| Compound | Space group | System | Method | Remark | Result | experiment |
|---|---|---|---|---|---|---|
| silver selenide Ag2Se | Fm-3m, #225 | (001) in-plane biaxial strain of +2.4% | PET-OMAD-S (machine-learned potential) | - | strain energy E_s -0.316 meV/atom; half-trace of the in-plane stress tensor (compression negative) 0.229 GPa | - |
| BaTiO3 | P63/mmc | - | DFT-PBE | - | E_f -2.9 eV per atom | BaTiO3 (P4mm): formation enthalpy = -1659.8 kJ/mol (298 K) |
| ordered MgBr1.5I0.5 | P3m1, #156 | - | DFT (LDA) | - | effective mass of electrons 0.27 m₀ | - |
| molybdenum phosphide MoP | P-6m2, #187 | - | DFT-PBE | without LO-TO splitting | top zone-centre optical mode 398 cm^-1 | highest zone-centre phonon = 409 cm⁻¹ (single crystal, Raman at room temperature) |
| CdZnPBr | Cm | - | DFT-PBE | - | density 4.763 g/cm3; mean nearest-neighbour (NN) spacing 2.593 angstrom; cell parameter a 6.899 angstrom; cell length b 3.989 angstrom; lattice parameter c 7.735 angstrom; β angle of the conventional unit cell 109.0 degrees | - |
| lanthanum yttrium oxide LaYO3 | C2/m, #12 | - | AM05 | - | calculated minimum direct energy gap 4.149 eV | - |
| manganese platinum telluride MnPtTe2 | Pmma, #51 | uniaxial strain ∥ [100]: -1% | hybrid DFT (HSE06) | - | net magnetization 0.9 μB per atom | - |
| ordered Mg0.125Zn0.875S0.75Se0.25 | P3m1, #156 | (0001) in-plane biaxial strain of +3% | DFT (r2SCAN) | - | (0001) out-of-plane strain -1.845 % | - |